At the r²SCAN+rVV10 level, RuSi2 (Fm-3m, #225) shows a V/N of 15 Å3/atom.
According to DFT-r2SCAN, sodium germanate (Na2GeO3) (Cmc2_1, #36) (pressure: 10 GPa) has a V/N of 12 Å3/atom. In experiments on Na2GeO3 (Cmc21) at ambient pressure, the volume is 13.83 Å³/atom (diffraction).
According to DFT-PBE, BaYCu2O5 (P4/mmm, #123) (-2.25% isotropic strain within the (001) plane) has a V/N of 12 Å3/atom.
According to DFT-PBEsol, RhRu2Ag (P3m1) has a V/N of 14 Å3/atom.
According to DFT-PBE, SrAl2ZrO6 (I-42m, #121) has a V/N of 10 Å3/atom.
At the SevenNet-l3i5 (machine-learned potential) level, CuIn3 (R-3m, #166) shows a V/N of 23 Å3/atom.
According to DFT-PBEsol, GeBiSbSe4 (I-4m2, #119) (pressure: 4.5 GPa) has a V/N of 25 Å3/atom.
At the DFT-PBEsol level, titanium nitride (TiN) (P6_3/mmc, #194) shows a V/N of 10 Å3/atom. Experimentally, TiN (Fm-3m) has a volume of 9.49 Å³/atom (diffraction).
At the PET-OMat-S (machine-learned potential) level, CoFeN2 (P-4m2, #115) shows a V/N of 10 Å3/atom.
At the DFT-PBE level, GeGa2S4 (I-4m2, #119) shows a V/N of 19 Å3/atom.
According to PET-OMat-S (machine-learned potential), lanthanum silver oxysulfide (LaAgOS) (P3m1, #156) (-1.6% isotropic strain within the (0001) plane) has a V/N of 22 Å3/atom. As measured, unstrained LaAgOS (P4/nmm) has a volume of 18.53 Å³/atom (diffraction).
According to DFT-PBEsol, Cu3Hg3P4 (P-43m, #215) has a V/N of 19 Å3/atom.